Simulation summary

HSEsol predicts that K3SmAs2S8 (C2/c, monoclinic) (remark: 4f levels left out) has a calculated smallest direct gap of 2.96 eV. In the lab, it shows a band gap of 2.2 eV (UV/vis/NIR spectroscopy).